r2SCAN+rVV10 gives the (001) face of Cs2Zn3S4 (cesium zinc sulfide) (Ibam) (remark: may be polar) a γ_surf of 1.19 J/m².

r2SCANh gives Mg32Si15As (Im-3m) a density ρ of 2.09 g/cm^3 and a formation energy with respect to competing phases of 9 meV per atom.

r2SCAN+rVV10 predicts that MgBe2Te3 (Cmc21) has a density ρ of 4.58 g/cm^3, a formation energy with respect to competing phases of 34 meV per atom and an E_coh of 3.47 eV atom⁻¹.

r2SCAN+rVV10 predicts that Hg8Cd15PtSe16S8 (P1) (without spin polarization) has a mean atomic volume of 26.9 Å^3/atom.

r2SCAN+rVV10 gives BiCuTe2 (bismuth copper telluride) (Pnma) a bulk modulus B of 42 GPa.

r²SCAN gives Y2Fe2B2C (C2/m) a modulus of rigidity (G) of 81 GPa and an elastic modulus (E) of 202 GPa.

HSE06 gives Ca3GaAs3 (calcium gallium arsenide) (Pnma) a net magnetization of 0.00 μ_B/atom.

r²SCAN predicts that Ti3C2 (titanium carbide) (C2/m) has a density ρ of 4.61 g/cm^3, an E_coh of 6.69 eV atom⁻¹ and a DOS at the Fermi level of 0.504 per eV per atom.

r²SCAN gives Er2ZnS4 (erbium zinc sulfide) (Pnma) (remark: 4f moments left out) a net magnetization of 0.00 μ_B/atom.

r²SCAN gives Mn10Pb3Sn3 (P-62m) a modulus of rigidity (G) of 18 GPa and an elastic modulus (E) of 47 GPa.

r2SCAN+rVV10 gives the (11-2) face of BaPt2SnBi intermetallic (P21/m) a work function Φ of 3.78 eV.

r2SCAN+U predicts that NaCaMnO4 (sodium calcium manganese oxide) (Cmcm) has a largest atomic magnetic moment of 1.51 μB, a saturation magnetic polarisation Js of 0.00 T and a magnetic energy difference ΔE = E_other − EFM (lowest-energy other order) of -1 meV per magnetic atom.

r2SCAN+U gives Fe2BP3O12 (P63/m) a calculated bandgap of 2.99 eV.

r²SCAN gives HfTi intermetallic (Cmcm) (remark: the magnetic order is undecided) a net magnetization of 0.09 μ_B/atom.

r²SCAN gives Bi3RuO7 (bismuth ruthenium oxide) (C2221) an elongation of the crystal's equilibrium form of 1, a flatness of the crystal's equilibrium form of 1.082, a percentage area of the main crystallographic form in the equilibrium habit of 33 %, a ⟨γ⟩_Wulff of 0.62 J/m², a ΔEf (5 nm particle) of -1.165 eV atom⁻¹ and a Wulff crystal sphericity of 0.95.

r2SCAN+rVV10 predicts that the (21-30) surface of NiAs-type AlAs (P63/mmc) has a work function Φ of 5.40 eV.

r²SCAN gives Ru2O5 (C2/c) a largest atomic magnetic moment of 0.96 μB, a saturation magnetic polarisation Js of 0.00 T, a magnitude of the spin polarisation P at the Fermi energy of 0.00 % and a magnetic energy difference ΔE = E_other − EFM (lowest-energy other order) of -106 meV per magnetic atom.

r2SCAN+rVV10 predicts that the (11-20) face of YBiTe3 (yttrium bismuth telluride) (R3m) has a γ_surf of 0.67 J/m².

r²SCAN predicts that the (112) face of tetrapalladium sulfide (P-421c) has a γ_surf of 1.16 J/m².

PBEsol predicts that Zr5N2 (zirconium nitride) (C2/c) has a calculated bandgap of 0.00 eV.

PBEsol gives Cr3Si-type trimolybdenum silicide a density ρ of 9.13 g/cm^3, a formation energy with respect to competing phases of -65 meV per atom and a DOS at the Fermi level of 0.45 per eV per atom. Experimentally, it has a density of 8.97 g/cm³ (A15, from lattice constants, X-ray).

r²SCAN predicts that KBa (R-3m) has a modulus of rigidity (G) of 2 GPa and an elastic modulus (E) of 6 GPa.

HSE06 gives TlSbP2Se6 (P21) a calculated bandgap of 2.07 eV. In the lab, it shows a band gap of 1.68 eV (powder, diffuse reflectance).

r²SCAN gives the (10-14) face of Hf2CN (R-3m) (slab: large) a r²SCAN ΔE_ads(F) of -2.033 eV.

r²SCAN gives AlGePo (R-3m) a modulus of rigidity (G) of 15 GPa and an elastic modulus (E) of 37 GPa.

r2SCAN+rVV10, with faces that a learned potential relaxed and DFT didn't gives Nb5Mo intermetallic (C2/m) a nanoparticle formation energy ΔEf at a size of 5 nm, using slab models relaxed only with a machine-learned interatomic potential of 0.333 eV atom⁻¹.

r²SCAN predicts that NpZnGe2 (neptunium zinc germanide) (P4/mmm) has a net magnetization of 0.00 μ_B/atom.

r²SCAN predicts that InGaBi2 intermetallic (I-42d) has a density ρ of 7.12 g/cm^3, a formation energy with respect to competing phases of 5 meV per atom, an E_coh of 2.50 eV atom⁻¹ and a DOS at the Fermi level of 0.04 per eV per atom.

r²SCAN gives Fe2BeSi (iron beryllium silicide) (I4/mmm) a mean atomic volume of 9.9 Å^3/atom.

r²SCAN predicts that Ca3Ir intermetallic (Pnma) has a mean atomic volume of 28.8 Å^3/atom.

HSE06+D3 gives Ag2GeTe2Se (Cmc21) a calculated bandgap of 0.73 eV.

DD-r2SCANH with spin-orbit coupling predicts that Ba2Ti11O24 (barium titanium oxide) (P1) has a calculated bandgap of 4.85 eV.